As measured, AgInTe2 (I-42d) has a smallest direct gap of 1.12 eV (300 K, absorption) and a band gap of 0.99 eV (300 K, indirect, absorption). chalcopyrite AgInTe<sub>2</sub> was studied in HSE06 hybrid DFT, where its calculated minimum direct energy gap equals 0.98 eV and its calculated electronic band gap E<sub>g</sub> with SOC included equals 0.75 eV.

YPtSb (F-43m) was studied in r2SCAN meta-GGA, where its ρ equals 9.14 g/cm³, its cohesive energy equals 4.89 eV per atom and its density of states at the Fermi energy equals 0.005 per eV per atom.

Within the RPA on two polymorphs (on r2SCAN's orbitals), NiGa (Cmcm) is found to have a RPA energy relative to the other polymorph of 125 meV per atom.

Within r2SCAN+rVV10, BaSrCdTe<sub>3</sub> (Pnma) is found to have an E<sub>form</sub> of -1.52 eV per atom.

A neutral Se vacancy in Ca3Cd2As2Se2 (Pnnm) was studied in r2SCAN meta-GGA, where its M<sub>tot</sub>(with vacancy) − M<sub>tot</sub>(pristine) equals 0.00 μB.

When MgSe (Fm-3m) is measured, the formation enthalpy is -293 kJ/mol (powder, tabulated experimental enthalpy). Within r2SCAN+rVV10, rock-salt MgSe is found to have an E<sub>form</sub> of -1.47 eV per atom.

Within r2SCAN+rVV10, CuIn5S8 (F-43m) is found to have a surface energy weighted by Wulff facet area fractions of 0.52 J/m2, a Wulff area ratio A<sub>hkl</sub>/A<sub>total</sub> for the dominant form of 76 %, a flatness of the minimum-surface-energy crystal shape of 1, an elongation of the equilibrium crystal habit of 1, a Wulff shape sphericity Ψ of 0.88 and a nanoparticle formation energy (size 5 nm) of -0.655 eV per atom.

Within r2SCAN meta-GGA, Ag<sub>4</sub>Hg<sub>4</sub>V<sub>3</sub>O<sub>12</sub>(AsO<sub>4</sub>) (Cmc2<sub>1</sub>) is found to have a G of 14 GPa and a modulus of elasticity in tension of 39 GPa.

The helium interstitial (He<sub>i</sub>) in Zr<sub>6</sub>Ni<sub>7</sub>Ga<sub>16</sub> (Fm-3m) was studied in r2SCAN meta-GGA, where its net cell magnetic moment change ΔM for one added He atom equals 0.00 μB.

Ba<sub>4</sub>Zr<sub>27</sub>InPb<sub>4</sub> (Cmm2) was studied in r2SCAN meta-GGA (remark: the magnetic order is undecided), where its total magnetic moment per atom equals 0.05 μ_B/atom.

MoSeS(11-20) surface (P3m1) was studied in r2SCAN+rVV10, where its surface energy equals 1.95 J/m2.

Within HSE06+D3, Ba3Cu(PF6)8 (Amm2) is found to have a ρ of 2.96 g/cm³ and an energy relative to the most stable decomposition products of 41 meV per atom.

Cs<sub>3</sub>Cu<sub>6</sub>Ti<sub>2</sub>ReTe<sub>4</sub>Se<sub>8</sub> (P1) was studied in HSE06 hybrid DFT, where its calculated minimum direct energy gap equals 0.56 eV and its calculated electronic band gap E<sub>g</sub> with SOC included equals 0.52 eV.

Na<sub>2</sub>Th<sub>8</sub>(CN<sub>2</sub>)<sub>5</sub>N<sub>8</sub> (R-3m) was studied in r2SCAN meta-GGA, where its ρ equals 6.90 g/cm³, its energy relative to the most stable decomposition products equals 4 meV per atom and its cohesive energy equals 6.59 eV per atom.

Y<sub>12</sub>Ta<sub>2</sub>WTcO<sub>28</sub> (P2) was studied in r2SCAN meta-GGA, where its total magnetic moment per atom equals 0.00 μ_B/atom.

ZnIn2Se4 (Fd-3m) was studied in r2SCAN+rVV10, where its total magnetic moment per atom equals 0.00 μ_B/atom.

Hg<sub>3</sub>(BF<sub>4</sub>)<sub>2</sub>F<sub>4</sub> (P6<sub>3</sub>) was studied in HSE06+D3, where its V/N equals 13.7 Å³/atom.

BaPbAlSbO<sub>6</sub> (F-43m) was studied in r2SCAN meta-GGA, where its r2SCAN-calculated ε<sub>inf</sub> equals 4.76.

CsIr<sub>2</sub>As<sub>2</sub> (I4/mmm) was studied in r2SCAN meta-GGA, where its total magnetic moment per atom equals 0.00 μ_B/atom.

NaLi<sub>5</sub>LaSb<sub>3</sub> (R3m) was studied in r2SCAN+rVV10, where its compression modulus equals 40 GPa.

Mn<sub>2</sub>CrSbO<sub>6</sub>(01-12) surface (R32) was studied in r2SCAN+U, where its surface energy equals 1.02 J/m2.

LiZn<sub>6</sub>NbMo<sub>16</sub>O<sub>56</sub> (P1) was studied in r2SCAN meta-GGA (remark: the magnetic order is undecided), where its total magnetic moment per atom equals 0.03 μ_B/atom.

Within r2SCAN meta-GGA, Zr<sub>2</sub>TiO<sub>6</sub> (P4<sub>2</sub>/mnm) is found to have a V/N of 12.0 Å³/atom.

Within r2SCAN+rVV10, Zn2AsBr (Pbam) is found to have an E<sub>form</sub> of -0.50 eV per atom.

InBO<sub>3</sub> (C2/c) was studied in r2SCAN meta-GGA, where its total magnetic moment per atom equals 0.00 μ_B/atom.

Experimentally, HfSi (Pnma) has a volume of 16.97 Å³/atom (diffraction). Within r2SCAN meta-GGA, HfSi (I4<sub>1</sub>/amd) is found to have a V/N of 16.9 Å³/atom.

Within r2SCAN meta-GGA, U<sub>2</sub>CN<sub>2</sub>(01-11) surface (P-3m1) is found to have an electron work function of 3.30 eV.

Within r2SCAN meta-GGA, ScTi<sub>5</sub>N<sub>4</sub>(20-3) surface (C2/m) is found to have a surface energy of 2.05 J/m2.

Rb<sub>4</sub>CaBiI<sub>3</sub> (P4/nmm) was studied in r2SCAN+rVV10, where its total magnetic moment per atom equals 0.00 μ_B/atom.

NbRuSi<sub>2</sub> (Pnma) was studied in DFT-LDA, where its total magnetic moment per atom equals 0.00 μ_B/atom.

LaRu<sub>2</sub>B<sub>2</sub> (Fddd) was studied in r2SCAN+rVV10, where its E<sub>form</sub> equals -0.58 eV per atom.

Ca7Ag24CuF48 (Cmm2) was studied in r2SCAN meta-GGA (remark: the magnetic order is undecided), where its total magnetic moment per atom equals 0.09 μ_B/atom.